Calculated properties

compound  space group  system  functional  atomic volume [Å3/atom]  measured
trigonal Ti₂C  R3̄m  -  PET-OMat-S (machine-learned potential)  13.3  -
FePt₂Ni  Cmmm  -  CHGNet 0.3.0 (machine-learned potential)  13.5  -
alpha-MgCl₂  -  -  BLYP+D3(BJ)  21.7  volume 21.88 Å³/atom (diffraction)
Si6GeC5  P31m  +1% biaxial strain in the (0001) plane  DFT (PBE)  12.2  -
ZrTi3Si4  Pmmm  +2% uniaxial strain along [100]  SevenNet-l3i5 (machine-learned potential)  15.7  -
m-Li₂ZrO₃  -  (001) plane strained biaxially by +0.5%  MACE-MPA-0 (machine-learned potential)  10.6  -
InGa₃Se₄  P3m1  -  PBE+D4  25.4  -
Zr₂MoRh₃  R3̄m  (0001) plane strained biaxially by -1.5%  DFT (PBE)  16.7  -
Ba2Ag2PSb  P-6m2  -  SevenNet-0 (machine-learned potential)  29.7  -
K2NiF4-type Ba₂RuO₄  -  -  SevenNet-l3i5 (machine-learned potential)  15.9  -
CuZr  Cm  (010) plane strained biaxially by -3%  DFT (PBEsol)  16.4  -
HfCo₂  Fd3̄m  -  PET-OMAD-S (machine-learned potential)  12.9  volume 13.68 Å³/atom (diffraction)
Cd2Zn2S3Se  P3m1  -  PET-OMAD-S (machine-learned potential)  22.7  -
ScTe  P6₃/mmc  +1% [0001] uniaxial strain  AM05  24.7  unstrained ScTe (P63/mmc): volume 24.71 Å³/atom (293 K, diffraction)
LiZn₄PBi₂  P4/mmm  under 4.5 GPa  PET-MAD-S 1.6 (machine-learned potential)  24.2  -
HfZrN₂  P6̄m2  -  PET-MAD-S 1.6 (machine-learned potential)  11.8  -